Simulation summary

Ti4AlGeN2 (space group P-6m2, #187)
functional: SOGGA11
mean atomic volume: 13.3 Å³/atom

LaCuAl5 (space group P4/mmm, #123)
functional: r2SCAN+SOC
mean atomic volume: 19.1 Å³/atom

YRuPdSi2 (space group I-4m2, #119)
functional: r2SCAN meta-GGA
mean atomic volume: 16.5 Å³/atom

HgSe (space group Pmmn, #59)
functional: Stillinger-Weber (force field)
mean atomic volume: 32.3 Å³/atom
lab value: HgSe (F-43m): volume = 28.15 Å³/atom (diffraction)

ZnCd2C3N6 (space group C2/m, #12)
functional: optB88-vdW
mean atomic volume: 12.7 Å³/atom

In3BN3P (space group P3m1, #156)
functional: r2SCAN meta-GGA
mean atomic volume: 14.8 Å³/atom

Sr2RhAg (space group P4/mmm, #123)
functional: r2SCAN meta-GGA
mean atomic volume: 26.2 Å³/atom

Ba2GeI6 (space group R-3m, #166)
functional: PET-OMAD-S+D3(BJ) (machine-learned potential)
mean atomic volume: 40.9 Å³/atom

K2PbBiSb (space group Ima2, #46)
functional: r2SCAN+SOC
mean atomic volume: 43.0 Å³/atom

CdSnN2 (space group I-42d, #122)
functional: HSE06 hybrid DFT
mean atomic volume: 15.5 Å³/atom

CrNi (space group P4/mmm, #123)
functional: PET-OMat-S (machine-learned potential)
mean atomic volume: 11.0 Å³/atom

Ca4Ag (space group I4/m, #87)
functional: DFT-LDA
mean atomic volume: 32.5 Å³/atom